formula & symmetry & lab value & theory & energy of formation [eV per atom] \\
\hline
LiSrCuI$_4$ & Pnma & - & r2SCAN+rVV10 & -1.21 \\
Hg2GeS4 & I-4 & - & r2SCAN meta-GGA & -0.30 \\
lutetium oxybromide & P4/nmm & - & r2SCAN meta-GGA & -3.14 \\
CsCl-type ScPt & - & formation enthalpy -209.6 kJ/mol & r2SCAN meta-GGA & -1.30 \\
SrLaFe$_2$N$_3$ & C2 & - & r2SCAN meta-GGA & -0.86 \\
Si$_2$Se$_3$Cl$_2$ & Imm2 & - & r2SCAN+D4 & -0.83 \\
Zn$_4$TeCl$_6$ & R3 & - & r2SCAN+rVV10 & -1.24 \\
TiMoNi$_6$ & P$\bar{6}$m2 & - & r2SCAN meta-GGA & -0.23 \\
RbTlWO4 & C2/c & - & r2SCAN meta-GGA & -2.06 \\
orthorhombic calcium metaplumbate & - & - & r2SCAN meta-GGA & -1.95 \\
ThIrAl & P$\bar{6}$2m & - & r2SCAN meta-GGA & -1.02 \\
Ag$_3$O & R$\bar{3}$ & - & r2SCAN meta-GGA & -0.09 \\
YNiH3 & Cmcm & - & r2SCAN meta-GGA & -0.57 \\
Ba2CdSe3 & Pnma & - & r2SCAN+rVV10 & -1.87 \\
RuBr$_2$F & Immm & - & r2SCAN+rVV10 & -0.86 \\
Rh$_2$MnGa & Fm$\bar{3}$m & - & r2SCAN meta-GGA & -0.69 \\
calcium imide & R3m & - & optB86b-vdW & -0.88 \\
Li$_3$BaZn$_2$ & P$\bar{3}$m1 & - & r2SCAN meta-GGA & -0.10 \\
Pt$_2$AgH & P3m1 & - & r2SCAN meta-GGA & 0.02 \\
Na$_2$BaUOS$_4$ & P4/m & - & r2SCAN meta-GGA & -1.86 \\
Ga(NH$_3$)F$_2$ & P1 & - & r2SCAN+D4 & -1.32 \\
AlGeF$_7$ & Imma & - & r2SCAN meta-GGA & -3.13 \\
potassium iodate & P1 & KIO3 (monoclinic): formation enthalpy -121.5 kcal/mol (298 K) & r2SCAN meta-GGA & -0.99 \\
K3ScV2O8 & P-3m1 & - & r2SCAN meta-GGA & -2.79 \\
CdSn2F6 & P1 & - & r2SCAN meta-GGA & -2.43 \\
NaPbP & P6$_3$/mmc & - & r2SCAN meta-GGA & -0.10 \\
Th$_2$Zr$_3$B$_{10}$ & P6/mmm & - & r2SCAN meta-GGA & -0.83 \\
Sr$_3$Pb$_5$TeBr$_{14}$ & Cm & - & HSE06+D3 & -1.47 \\
Pb3O2F2 & Immm & - & r2SCAN+rVV10 & -1.70 \\
Nb2AsP & P-6m2 & - & DFT (PBEsol) & -0.92 \\
LuSiB$_3$O$_8$ & P2$_1$/c & - & r2SCAN meta-GGA & -2.96 \\
NiBeSi & Pnma & - & r2SCAN meta-GGA & -0.29 \\